First-principles data

formula & space group & case & theory & remark & result & measured \\
\hline
B2 TiRu & Pm-3m & +2.4% uniaxial strain along [110], other dimensions held & DFT-r2SCAN & without LO-TO splitting & highest zone-center phonon frequency 224 cm⁻¹ & - \\
HgS & #63 & - & rev-vdW-DF2 & - & volume 22 Å³ per atom & HgS (F-43m): volume 25.05 Å³/atom (diffraction) \\
CdNi$_2$Cl$_6$ & - & sheet, same cell size and shape as MnNi$_2$Cl$_6$ & DFT-HSE06 & - & largest spin moment on one atom 1.621 μB & - \\
RbKCa2F6 & Fm-3m & +1% uniaxial strain along [001] & DFT-PBE & doubtful & hole mass (harmonic mean over directions) 3.825 m_e & - \\